compound & space group & system & method & remark & atomic volume [Å3/atom] & measured \\
\hline
B4CoFe3 & Pm, no. 6 & -3.6% uniaxial strain parallel to [010] & PBEsol & - & 7.6 & - \\
hcp Y & P63/mmc & - & r2SCAN & - & 33.4 & volume 33.79 Å³/atom (diffraction) \\
AgCo3Ni2 & P-3m1, no. 164 & - & rev-vdW-DF2 & - & 11.8 & - \\
CuF6HgMn & P-31c, no. 163 & - & PBE+U & - & 14.3 & - \\
Mn2FeCoNi12 & Pmmm & - & PBEsol & - & 10.7 & - \\
GaLaO3 & Imma, no. 74 & biaxially strained by +0.75% in the (010) plane & PBEsol & - & 11.8 & unstrained GaLaO3 (Pnma): volume 11.74 Å³/atom (diffraction) \\
Al2N5Sc2Y & R3m, no. 160 & at p = 6 GPa & CHGNet 0.3.0 (machine-learned potential) & - & 10.6 & - \\
rutile (O2Ti) & - & - & CHGNet 0.3.0 (machine-learned potential) & - & 10.7 & volume 10.41 Å³/atom (diffraction) \\
N8Si5Zr & I-4, no. 82 & - & PBE & - & 10.7 & - \\
AgF7V2 & C2/c, no. 15 & - & PBE+U & - & 14.3 & - \\
Sn2CGe & R3m & - & SevenNet-0 (machine-learned potential) & doubtful: it relaxed to a cell whose proportions differ from the given one's by over 8% & 21.6 & - \\
AuPd & R-3m, no. 166 & - & PET-MAD-S 1.6 (machine-learned potential) & - & 16.3 & - \\